At the MS-PBEl level, GaCoMn2 in F-43m, #216 (+2.4% biaxial (111) strain at constant perpendicular cell length) shows a calculated bandgap energy of 0.0 eV. In experiments on unstrained GaCoMn2 (F-43m), the band gap is 0 eV (metallic, no gap).